Simulation summary

CeScS3 (Pnma) | r²SCAN | bulk modulus K: 78 GPa
La8Cu2Au (C2/m, monoclinic) | r²SCAN | worst-axis resistivity scaling figure of merit ρ0 × λ: 38.9 ×10⁻¹⁶ Ω m²
Ba4MnTaO8 (Cmmm, orthorhombic) | r2SCAN+U shifted to the HSE06 gap | refractive index for 589 nm light polarised parallel to the a-axis: 2.05 | refractive index nb at 589 nm: 2.12 | refractive index at 589 nm for light polarized along c: 2.05
Ca5As4P4 (C2/m, monoclinic) | HSE | computed direct gap Eg^dir: 1.72 eV | computed band-gap energy (incl. SOC): 1.68 eV
YbPtGe (Pnma, orthorhombic) | r²SCAN | G-modulus: 45.5 GPa | Young's modulus E: 121 GPa | Poisson's ratio (μ): 0.32 | crystallographic density Dx: 12.8 g/cm^3 | bulk modulus: 111 GPa | universal anisotropy factor AU: 0.29
La2RuZn4 (P4/nmm, tetragonal) | r²SCAN | bulk modulus K: 85 GPa
Zr6ZnC4 (Cmcm, orthorhombic) | r²SCAN | bulk modulus K: 172 GPa
Y2Cu4Zn3Al (P-4m2, tetragonal) | r²SCAN | interband contribution to ε2 at 3 eV: 6.6 | interband contribution to ε2 at 5 eV: 6.5
MnAu2 (Pnma, orthorhombic) | r²SCAN | magnetic moment: 0.00 Bohr magnetons per atom [experimental value: MnAu2 (tetragonal, I4/mmm): saturation moment per atom 1.16 μB (in a saturating field, field-induced ferromagnetic state, extrapolated to infinite field and 0 K, magnetization)]
RbAgCoCl6 (C2, monoclinic) | HSE | computed band gap Eg: 1.37 eV
OsBr5 (P-1, triclinic) | r2SCAN+rVV10 | Weiss constant θ: -399 K
NiRh8 (I4/mmm) | r²SCAN | V/N: 13.4 Å³ per atom
La6RhZn5 (Immm, orthorhombic) | r²SCAN | worst-axis resistivity scaling figure of merit ρ0 × λ: 25.6 ×10⁻¹⁶ Ω m²
FrIF2 (R-3m) | r2SCAN shifted to the HSE06 gap+SOC | long-wavelength refractive index: 1.59 | ion-clamped dielectric constant: 2.53 | refractive index at 589 nm: 1.61 | optical birefringence (λ → ∞): 0.197 | 589 nm birefringence: 0.212 | Vd: 37
La2PdPt3Ga2 (P3m1) | r²SCAN | nearest-neighbour Pt–Ga distance: 2.60 Å | nearest-neighbour Pd–Ga distance: 2.65 Å | nearest-neighbour La–Pt distance: 3.06 Å
Ti2CTe (R3m, rhombohedral) | r²SCAN | CIELAB lightness L*: 73 | CIELAB a*: 0.00 | CIELAB yellow-blue coordinate b*: 3 | C* (CIELAB color): 3
hcp Pb (P63/mmc) | r²SCAN | worst-axis resistivity scaling figure of merit ρ0 × λ: 9.14 ×10⁻¹⁶ Ω m²
Sr2Au (Pnma) | r²SCAN | mean Bader atomic volume of strontium: 24.7 Å3 | mean Bader atomic volume of gold: 55.1 Å3
KTlNbCl6 (P-31c, trigonal) | HSE | computed band gap Eg: 1.47 eV
La2MgSnO6 (P21/c) | r²SCAN | G-modulus: 77.7 GPa | Young's modulus E: 198 GPa | Poisson's ratio (μ): 0.28 | crystallographic density Dx: 6.61 g/cm^3 | bulk modulus: 147 GPa | universal anisotropy factor AU: 0.11
Fe2CoSn (F-43m) | r²SCAN | nearest-neighbour Fe–Co distance: 2.59 Å | Fe–Fe nearest-neighbor distance: 2.59 Å | nearest-neighbour Fe–Sn distance: 2.59 Å
La3CmO7 (Cmcm, orthorhombic) | r²SCAN | Cm spin moment magnitude (with SOC): 4.77 μB | net spin moment with SOC: 4.82 μB per formula unit
Zr5Ge2Te2 (Cmce) | r²SCAN | worst-axis resistivity scaling figure of merit ρ0 × λ: 71.5 ×10⁻¹⁶ Ω m²
Pb2SnSe3 (Immm, orthorhombic) | HSE | computed direct gap Eg^dir: 0.24 eV | computed band-gap energy (incl. SOC): 0.11 eV | computed Eg^dir (with SOC): 0.11 eV [experimental value: Pb2SnSe3 (alloy, Fm-3m): band gap 0.1 eV (film, doped, 2 K, infrared Landau-level magneto-spectroscopy)]
MnCu6Au2 (C2/m, monoclinic) | r²SCAN | V/N: 13.3 Å³ per atom
La2MgZn2 (Cmmm, orthorhombic) | r²SCAN | La 5d PDOS at EF (states/eV/La atom): 1.52 | La 4f PDOS at EF (states/eV/La atom): 0.15 | Zn 3d PDOS at EF (states/eV/Zn atom): 0.015
BaAu4Ge12 (Im-3, cubic) | r²SCAN | computed band-gap energy (incl. SOC): 0.00 eV
BaWF5 (C2/c) | r2SCAN+U | avg. spin mag. moment per W (own + induced): 3 μB
Pm2Be2GeO7 (P-421m, tetragonal) | r²SCAN | effective hole mass parallel to the ab plane: 24 m₀ | hole effective mass along the c axis: 9.0 m₀
Ca12Zn6Sn (Im-3, cubic) | r²SCAN | Vzz(Ca): 1.09 ×10²¹ V/m² | Ca quadrupolar asymmetry parameter ηQ: 0.86 | modulus of the calcium nuclear quadrupole coupling e²Qq/h: 1.07 MHz | Ca NQR frequency ν_NQR (highest line): 0.212 MHz | Vzz(Zn): 3.89 ×10²¹ V/m² | Zn quadrupolar asymmetry parameter ηQ: 0.89
SrCaAg2I6 (R-3) | r2SCAN+rVV10 | Vzz(Ag): 13.4 ×10²¹ V/m² | Ag quadrupolar asymmetry parameter ηQ: 0.00 | Vzz(Sr): 0.30 ×10²¹ V/m² | Sr quadrupolar asymmetry parameter ηQ: 0.00 | modulus of the strontium nuclear quadrupole coupling e²Qq/h: 2.21 MHz | Sr NQR frequency ν_NQR (highest line): 0.368 MHz
ZrVAs (I4/mmm, tetragonal) | r²SCAN (remark: metallic, and in good metals electrons carry most of the heat) | K/G: 1.98 | P-wave velocity VP: 5.83 km/s | transverse speed of sound: 3.21 km/s | average sound velocity: 3.58 km/s | characteristic Debye temperature Θ: 415 K | minimum phonon thermal conductivity: 1.0 W/mK